Calculated properties

1T-ZrSe2; r²SCAN+D3(BJ); calculated density: 5.404 g/cm^3; average nearest-neighbor distance: 2.689 Å; cell length a: 3.786 Å; lattice constant c: 6.168 Å; minimum distance from Zr to any other atom: 2.689 Å [experiment: density = 5.48 g/cm³ (hexagonal), a = 3.771, c = 6.128 Å (1T trigonal, powder X-ray diffraction refinement)]
Lu2S2BrI (Pmm2); rVV10; electron effective mass m*: 0.59 m₀
TlLaSSe (R3m); evGW@r²SCAN; theoretical band gap E_g: 3.1 eV
TiCo2Nb (Fm-3m); HSE03 (remark: without LO-TO splitting); highest-frequency Γ mode without LO–TO splitting: 259 cm^-1
AlIr2Sr2Si (P4mm); TM; volume per atom: 23 Å³ per atom
GaAlBaTe4 (P-42m); LDA; isotropic aggregate V_P: 3.011 km/s; transverse sound velocity v_t of the polycrystalline aggregate: 1.705 km/s; elastic-constant Debye temperature T_D: 176.7 K
CsRbAgSb (Ama2), +3% biaxial strain in the (001) plane; PBEsol; E(ε) − E(0): 7.458 meV/atom; mean in-plane stress (negative in compression): 0.990 GPa
Ca3Se2Te (P-3m1), at 2 GPa; LDA; volume per atom: 25 Å³ per atom
Mo3As (Pm-3n), on the lattice of Nb3As; PBEsol; min. optical phonon freq. at Γ (imag. as negative): 57.07 cm^-1; total EPC strength λ: 1.273; electron mean free path at 300 K: 1.945 nm
ThSi2-type BaGe2; PBEsol+SOC; mean density of states in a window of roughly ±0.2 eV centred on E_F: 0.362 states/eV per atom
ordered Ga0.5Al0.5N (R3m), -1% biaxial strain in the (0001) plane; SCAN; volume per atom: 11 Å³ per atom
LiScSe2 (R3m); LDA+SOC; theoretical band gap E_g: 1.0 eV
Zn3Ta (P-6m2), on the lattice of TaAu3; r2SCAN; bulk resistivity at room temperature: 39 micro-ohm cm
ZrW2Mo5 (I4/mmm); EAM (force field); modulus of rigidity (Hill average): 114.8 GPa; aggregate Young's modulus Y (VRH): 299.9 GPa; second-order elastic constant C11: 419.5 GPa; second-order elastic constant C12: 187.2 GPa; second-order elastic constant C13: 181.6 GPa; second-order elastic constant C33: 388.9 GPa
ZnAuCe2Si2 (P-6m2); PBEsol; heat of formation: -0.6 eV/atom
BaZnGeSi2 (I-4m2); PBEsol; bulk modulus B: 66 GPa
Al2Ga3P3Sb2 (Imm2), -3% biaxial strain in the (001) plane, other dimensions held; r²SCAN+D3(BJ); E(ε) − E(0): 23.90 meV/atom; mean in-plane stress (negative in compression): -5.891 GPa
AuAgRh2Hf8 (I4/mmm); HISS; volume per atom: 20 Å³ per atom
Cd4SSe3 (Pm), +1.6% biaxial strain in the (001) plane, other dimensions held; revTPSS; theoretical minimum direct energy gap: 0.786 eV
AlGaCaTe4 (P4/nbm); MS1; theoretical band gap E_g: 1.1 eV
AlCuF6 (R-3); SevenNet-0 (machine-learned potential); modulus of rigidity (Hill average): 35.41 GPa; aggregate Young's modulus Y (VRH): 77.89 GPa; second-order elastic constant C11: 71.56 GPa; second-order elastic constant C12: -9.32 GPa; second-order elastic constant C13: 23.42 GPa; second-order elastic constant C33: 92.43 GPa
Bi2TeO6 (Ccce); r2SCAN; cell length a: 5.657 Å; cell length b: 16.18 Å; lattice constant c: 5.673 Å; calculated density: 8.208 g/cm^3; average nearest-neighbor distance: 2.049 Å; average bond length from Te to its 4 closest atoms: 1.837 Å
MgCN2 (P63/mmc); LDA; volume per atom: 10 Å³ per atom
AlNiCo2 (P4/mmm), -3% uniaxial strain along [110]; HSE06; mean density of states in a window of roughly ±0.2 eV centred on E_F: 0.271 states/eV per atom; spin polarization P close to the Fermi level: 2.08 %; maximum local spin moment: 1.973 Bohr magnetons; E(ε) − E(0): 13.45 meV/atom; tension-positive uniaxial stress: -12.90 GPa